{"compound": "tetragonal ordered Sn0.5Ge0.5Si2N4", "space_group": "I-4, No. 82", "system": "neutral Si(i) center, cell size N_atoms = 56", "method": "DD-r2SCANH", "theoretical largest E_g near the Fermi energy [eV]": 2.544, "theoretical ε(lowest unoccupied) − ε(highest occupied) [eV]": 2.544}
{"compound": "orthorhombic CuGeO3", "system": "Au(Ge) center, 1 of 6 replaced", "experiment": "undoped CuGeO3 (orthorhombic chain germanate, Pmma): band gap 3.5 eV (optical absorption)", "method": "HSE06", "remark": "not the ground state; doubtful: the cells may be in different spin or electronic states, so their differences needn't come from the stated change", "theoretical largest E_g near the Fermi energy [eV]": 1.537, "theoretical ε(lowest unoccupied) − ε(highest occupied) [eV]": 1.348, "total spin magnetic moment of the cell [Bohr magnetons]": 3}
{"compound": "LiLa2FeO6", "space_group": "R-3", "method": "B1WC", "remark": "not the ground state", "theoretical largest E_g near the Fermi energy [eV]": 2.138, "theoretical ε(lowest unoccupied) − ε(highest occupied) [eV]": 2.138, "maximum local spin moment [Bohr magnetons]": 2.553}
{"compound": "chalcopyrite-type CuPN2", "system": "Pd(Cu) center, 1 of 16 replaced", "method": "ωB97X", "theoretical largest E_g near the Fermi energy [eV]": 7.542, "theoretical ε(lowest unoccupied) − ε(highest occupied) [eV]": 7.542, "total spin magnetic moment of the cell [Bohr magnetons]": 1, "maximum local spin moment [Bohr magnetons]": 0.761}